Simulation summary

HSE06 gives intermetallic Zr6Zn4InSn (space group No. 139) a calculated band gap of 0.00 eV.

MACE-MPA-0 (machine-learned potential) predicts that CoPt7 (space group I4/mmm) has a lowest optical phonon at the zone centre (negative if imaginary) of 76.35 cm⁻¹.

PET-OMat-S (machine-learned potential) gives In8PAs6Sb (space group No. 160) a lowest optical phonon at the zone centre (negative if imaginary) of 20.58 cm⁻¹, a mean lattice thermal conductivity at 300 K of 7.414 W/(m K), a lattice thermal conductivity across the c axis at 300 K of 7.969 W/(m K), a lattice thermal conductivity along the c axis at 300 K of 6.305 W/(m K) and a mean lattice thermal conductivity at 300 K with a single isotope of each element of 7.426 W/(m K).

PET-OMat-S (machine-learned potential) gives Ba4Pt2ZnCuSb4 (space group No. 44) (-3% uniaxial strain along [001]) (remark: without LO-TO splitting) a highest zone-center phonon frequency of 186 cm⁻¹.

PBEsol gives ordered In0.5Al0.5P (space group No. 160) a calculated band gap of 1.15 eV. In the lab, In0.5Al0.5P (zincblende random alloy, F-43m) shows a smallest direct gap of 2.6 eV (film, low-temperature optical absorption).

PBEsol predicts that ordered SnP0.5As0.5 (space group No. 160) has a hole mass (harmonic mean over directions) of 0.379 m_e, an elastic constant C11 of 70.95 GPa, an elastic constant C12 of 20.02 GPa, an elastic constant C13 of 4.75 GPa and an elastic constant C33 of 17.14 GPa.

SevenNet-0 (machine-learned potential) gives lutetium indium sulfide (Lu3InS6) (space group No. 146) (remark: without LO-TO splitting) a highest zone-center phonon frequency of 321 cm⁻¹.

RPA@r²SCAN gives ordered AgI0.5Cl0.5 (space group No. 123) (remark: doubtful: the cell and its end members may not have kept one structure) an energy of mixing from AgCl and AgI in the Fm-3m structure of 26.59 meV/atom.